According to PBEsol+DMFT, HfTiZnIn (P4mm) has a largest local d moment surviving at long times in the paramagnet of 0.516 μ_B, a largest instantaneous d-shell magnetic moment of 1.753 μ_B and a quasiparticle mass renormalization of 1.322.
According to PET-OMat-S+D3(BJ) (machine-learned potential), Mg3HgZn2S2Se4 (P1, triclinic) has a G_Hill of 18.47 GPa, a modulus of elasticity (Hill average) of 49.90 GPa, an ω_max(Γ) of the simulation cell of 350.3 cm⁻¹, an energy relative to the composition-weighted average of Mg2ZnSSe2 and Hg2ZnSSe2 in their Imm2 forms of 1.595 meV per atom, a Hill-averaged Poisson ratio of 0.351 and a longitudinal acoustic velocity (polycrystalline average) of 4.218 km s⁻¹.
At the HSE03 level, Nb3FeRh2 (P4/mmm, tetragonal) (remark: doubtful) shows a lowest Γ-point phonon frequency excluding acoustic modes (imaginary reported as negative) of 15.85 cm⁻¹.
According to PBE0-1/3, LaYTa2O8 (C2, monoclinic) has a B0 of 156 GPa.
According to PBEsol, CaMgTl2Cl6 (R-3, rhombohedral) has a lowest Γ-point phonon frequency excluding acoustic modes (imaginary reported as negative) of 25.08 cm⁻¹, an average ε∞ of 3.629, a mean long-wavelength refractive index of 1.905 and a refractive index difference ne − no of -0.032.
According to r²SCAN+rVV10, PbVAsO6 (P312, trigonal) has an orientationally averaged effective hole mass (harmonic average) of 0.595 m₀.
According to r2SCAN, Y3CuIn2Al3 (P-62m) has a volume per atom of 21.7 A^3/atom.
Experimentally, SiO2 (P42/mnm) has an optical gap of 8.75 eV (single crystal, 290 K, optical absorption threshold). At the HSE06 level, SiO2 (P1) shows a calculated lowest direct bandgap of 7.550 eV.
At the rVV10 level, BiSc3Se6 (Pm) (remark: without LO-TO splitting) shows a highest optical phonon frequency at Γ of 268 cm⁻¹.
At the r²SCAN+rVV10 level, SbAsS2F2 (Pmn21) shows a calculated lowest direct bandgap of 1.602 eV.
At the rVV10 level, LuBi3O4Br4 (I4mm, tetragonal) shows a volume per atom of 21.3 A^3/atom.
At the PET-MAD-S 1.6+D3(BJ) (machine-learned potential) level, Ir4Se3SF4 (R3m, rhombohedral) shows a C44 of 15.39 GPa, an ω_max(Γ) of the simulation cell of 401.4 cm⁻¹, an energy relative to the composition-weighted average of IrSF and IrSeF in their R3m forms of -1.470 meV per atom and a Hill-averaged Poisson ratio of 0.279.
At the r2SCAN level, Be4HgS5 (R3m, rhombohedral) shows an orientationally averaged effective hole mass (harmonic average) of 0.747 m₀.
According to r2SCAN, MgY2Rh2 (Immm, orthorhombic) (pressurized to 3 GPa) has a volume per atom of 20.2 A^3/atom.
According to PBEsol, Na4HCl2Br (P2/m, monoclinic) has an orientationally averaged effective hole mass (harmonic average) of 1.863 m₀, a G_Hill of 13.31 GPa, a modulus of elasticity (Hill average) of 33.49 GPa, a Hill-averaged Poisson ratio of 0.258 and a longitudinal acoustic velocity (polycrystalline average) of 4.181 km s⁻¹.
At the PBEsol level, CsGeFBr2 (P2_1/m, monoclinic) shows an orientationally averaged effective hole mass (harmonic average) of 1.015 m₀.
At the LDA level, InGaPoSe2 (Cc, monoclinic) shows an enthalpy of formation of -0.41 eV atom⁻¹.
At the PBEsol level, ZnInAlS4 (I-4, tetragonal) shows an effective mass of electrons of 0.23 m₀.
At the MS2 level, CuAu-I ordered InGaAs2 (P-4m2, tetragonal) (+2% [001] uniaxial strain) shows an E_strain of 2.427 meV per atom and a uniaxial stress (+ tensile, − compressive) of 1.519 GPa.
At the r²SCAN+D3(BJ) level, Sc2OS2 (Cmc2_1, orthorhombic) shows a lowest Γ-point phonon frequency excluding acoustic modes (imaginary reported as negative) of 135.1 cm⁻¹.
According to PBEsol, 2H-ScCuO2 (-2% [0001] uniaxial strain) has an E_strain of 4.881 meV per atom and a uniaxial stress (+ tensile, − compressive) of -6.159 GPa.
At the r²SCAN+D3(BJ) level, TeS2 (P-3m1, trigonal) ((0001) biaxial strain, ε = -1.5%) shows a lattice constant a of 3.733 Å, a unit-cell edge length c of 5.951 Å, a density of 4.434 g/cm3, an average nearest-neighbor distance of 2.665 Å, a distance from tellurium to the closest atom in its first coordination shell of 2.665 Å and a distance from Te to its farthest first-shell neighbor of 2.665 Å.
According to LDA, BaLaCu2Sb2 (P-3m1, trigonal) (remark: doubtful: it includes the strain energy of another functional's geometry) has an enthalpy of formation of -0.74 eV atom⁻¹.
According to rVV10, Zr2WS6 (C2/m, monoclinic) has an enthalpy of formation of -1.27 eV atom⁻¹.